{"formula": "Na3GdI2Br4", "sg": "C2", "xc": "HSE06", "calculated band gap [eV]": 4.35}
{"formula": "Au2SnF8", "sg": "P-1", "xc": "r2SCAN+rVV10", "calculated band gap [eV]": 1.93}
{"formula": "SC16 GaAs", "sg": "Pa-3", "xc": "r2SCAN+rVV10", "calculated band gap [eV]": 0.00, "experimental value": "GaAs (phase not stated): band gap 1.42 eV (298 K, direct, high purity)"}
{"formula": "BiScSe3", "sg": "P21/m", "xc": "DD-r2SCANH with spin-orbit coupling", "calculated band gap [eV]": 0.96}
{"formula": "ilmenite-type ZnGeO3", "sg": "R-3", "xc": "DD-RSH-CAM with spin-orbit coupling", "calculated band gap [eV]": 5.53}
{"formula": "Li2SnS3", "sg": "C2/c", "xc": "HSE06", "calculated band gap [eV]": 2.30, "experimental value": "band gap 2.38 eV"}
{"formula": "LiCN", "sg": "Pnma", "xc": "HSE06", "calculated band gap [eV]": 7.27}
{"formula": "Ag2S", "sg": "Cmcm", "case": "start: r²SCAN", "xc": "GW (G₀W₀@r2SCAN)", "calculated band gap [eV]": 1.94, "experimental value": "Ag2S (P21/c): band gap 1.0 eV (diffuse reflectance spectroscopy)"}